## B6P (R-3m), at 10 GPa
PET-MAD-S 1.6 (machine-learned potential) results
cell volume per atom: 8.3 Å³/atom

## titanium trialuminide (TiAl3) (P4/mmm, No. 123)
AM05 results
cell volume per atom: 16.1 Å³/atom

## germanium selenide (GeSe) (I4/mmm, No. 139), 2 GPa
optB88-vdW results
cell volume per atom: 23.3 Å³/atom
measured: GeSe (Pnma) at ambient pressure: volume = 22.57 Å³/atom (diffraction)

## nickel trialuminide (NiAl3) (C2/m, No. 12), uniaxial strain ε = +2% along [100]
DFT (LDA) results
cell volume per atom: 13.3 Å³/atom

## LuO (P63/mmc)
optB86b-vdW results
cell volume per atom: 13.0 Å³/atom

## TaMo4 (R-3m)
DFT-HSE06 results
cell volume per atom: 15.8 Å³/atom

## NbZrS3Te (P3m1)
r²SCAN+D3(BJ) results
cell volume per atom: 22.8 Å³/atom

## Ag1 Pd2 Sn1 (Fm-3m, No. 225)
DFT-r2SCAN results
cell volume per atom: 16.7 Å³/atom